First-principles data

formula, symmetry, case, theory, volume [Å³/atom], expt.
orthorhombic CsKZnSiTe4, "I222, No. 23", -, LDA, 32, -
trigonal Pb2CdI6, "P-31m, No. 162", -, PET-OMAD-S+D3(BJ) (machine-learned potential), 36, -
tetragonal TaCu3, "P4/mmm, No. 123", -, TM, 13, -
rhombohedral Ca2Mg3Pd, "R-3m, No. 166", -, WC, 24, -
Rb4HClBr2, P2/m, -, HSE06, 38, -
tetragonal ordered Mg0.5Zn0.5Te, "P-4m2, No. 115", -, PBEsol, 31, -
trigonal GaB2NAs2, "P3m1, No. 156", at 1.5 GPa, PBEsol, 13, -
monoclinic CuGaSeTe, "Cc, No. 9", -, r2SCAN, 24, -
BaZrN2, I-42d, -, PET-MAD-S 1.6 (machine-learned potential), 19, -
monoclinic OsAlO4, "P21/c, No. 14", -, CHGNet 0.3.0 (machine-learned potential), 10, -
cubic ordered Zr0.5Ti0.5Zn2, "F-43m, No. 216", -, PET-OMat-S (machine-learned potential), 16, -
monoclinic PbSe (lead(II) selenide), "P21/m, No. 11", at 1.5 GPa, PBEsol, 30, PbSe (Fm-3m) at ambient pressure: volume 28.71 Å³/atom (diffraction)
tetragonal ordered InP0.2As0.8, "I-4m2, No. 119", -, rev-vdW-DF2, 29, -
Ga2SeS, R3m, -1% uniaxial strain along [1-100], LDA, 22, -
MgHgS2, P3m1, -, HSE06, 24, -
MgPb3SnS5, R3m, -1.2% uniaxial strain along [0001], PET-OMAD-S (machine-learned potential), 24, -
Cd2Si2PAs3, C2, -, r2SCAN, 23, -
Ca2Ni3P4, P-4m2, -, PET-OMat-S (machine-learned potential), 16, -
rhombohedral barium bismuthate, "R-3, No. 148", uniaxial strain ∥ [0001]: +1.6%, rMS-RPBEl, 17, unstrained BaBiO3 (R-3): volume 16.58 Å³/atom (diffraction)
triclinic NbS2Br2, "P-1, No. 2", -, r2SCAN+D3(BJ), 24, -
orthorhombic CuSnO3 (copper(II) stannate), "Pmma, No. 51", -, rVV10, 12, -
ZrPd2Zn3, P4mm, -, MACE-MPA-0 (machine-learned potential), 16, -
monoclinic V3Si2Ge4, "C2, No. 5", -, r2SCAN, 14, -
tetragonal Au4Sn, "I-42m, No. 121", -, PBEsol, 21, -
orthorhombic InGaNAs, "Pmn21, No. 31", -, optPBE-vdW, 20, -
tetragonal ordered In0.5Al0.5Sb, "P-4m2, No. 115", -, LDA, 31, -
monoclinic Mg5HgO6, "C2/m, No. 12", -, SevenNet-l3i5 (machine-learned potential), 11, -
Ba2Ta2O7, Cmcm, at 20 GPa, PET-MAD-S 1.6 (machine-learned potential), 13, -
WRh, P4/mmm, -, LAK, 15, -
tetragonal LuOs2Si2, "I4/mmm, No. 139", -, MACE-MPA-0 (machine-learned potential), 17, -
Ag2HfBr4Cl2, C2/m, -, r2SCAN+D3(BJ), 28, -
ScMoV4, F-43m, -, r2SCAN, 15, -